Q: What does HSE06 hybrid DFT give for Ca$_4$H$_6$O [#186]?
A: The HSE06 Young's modulus is 47 GPa, the elastic shear modulus μ at the HSE06 level is 18 GPa, the bulk modulus K at the HSE06 level is 42 GPa and the specific stiffness (E/ρ) is 24.0 GPa cm³/g.

Q: What does HSE06 hybrid DFT give for zinc chromite [#227]?
A: The HSE06 Young's modulus is 222 GPa, the elastic shear modulus μ at the HSE06 level is 84 GPa and the bulk modulus is 200.7 GPa.
Experimentally, it has a bulk modulus of 183.1 GPa (spinel).

Task: estimate the HSE06 hybrid DFT result for Mg$_3$NiO$_4$ [#221].
Answer: HSE06 Young's modulus 311 GPa, elastic shear modulus 128.7 GPa, bulk modulus 178 GPa and G$_{min}$ 114.6 GPa

Task: estimate the HSE06 hybrid DFT result for orthorhombic perovskite yttrium scandate.
Answer: HSE06 Young's modulus 231 GPa, elastic shear modulus 90 GPa and bulk modulus 178 GPa

Q: What does HSE06 hybrid DFT give for magnesium antimonate [#60]?
A: The HSE06 Young's modulus is 201 GPa, the elastic shear modulus is 79.8 GPa and the bulk modulus K at the HSE06 level is 139 GPa.

Task: estimate the HSE06 hybrid DFT result for In2SnS [I-42d].
Answer: HSE06 Young's modulus 48 GPa, elastic shear modulus μ at the HSE06 level 18 GPa and bulk modulus 42.3 GPa

Q: What does HSE06 hybrid DFT give for K2BaMnV2O8 [P-3m1]?
A: The HSE06 Young's modulus is 90 GPa, the elastic shear modulus is 35 GPa, the bulk modulus is 70 GPa and the G$_{min}$ is 28.9 GPa.

Task: estimate the HSE06 hybrid DFT result for calcium copper titanate [#204].
Answer: HSE06 Young's modulus 327 GPa, elastic shear modulus 129 GPa, bulk modulus 232 GPa, G$_{min}$ 117.1 GPa and Ranganathan–Ostoja-Starzewski index of elastic anisotropy 0.071
In the lab, it shows a Young's modulus of 256 GPa (powder, instrumented indentation) and a bulk modulus of 212 GPa (powder, energy-dispersive X-ray diffraction to 46 GPa at room temperature).